Calculated properties

[PET-OMat-S (machine-learned potential)] Co2YLa (Amm2), (010) surface plane, film thickness 4.0 Å: specific surface energy = 0.9 J/m^2
[r2SCAN+rVV10] inverse perovskite Ba3GeO (Pnma), (100) surface plane, film thickness 15.1 Å (remark: doubtful: the gap is so narrow that the bands may be crossed or inverted): calculated band-gap energy = 0.1 eV; vs lab value: bulk Ba3GeO (orthorhombic inverse perovskite, Pnma): band gap = 0.58 eV (ceramic, 300 K, diffuse reflectance)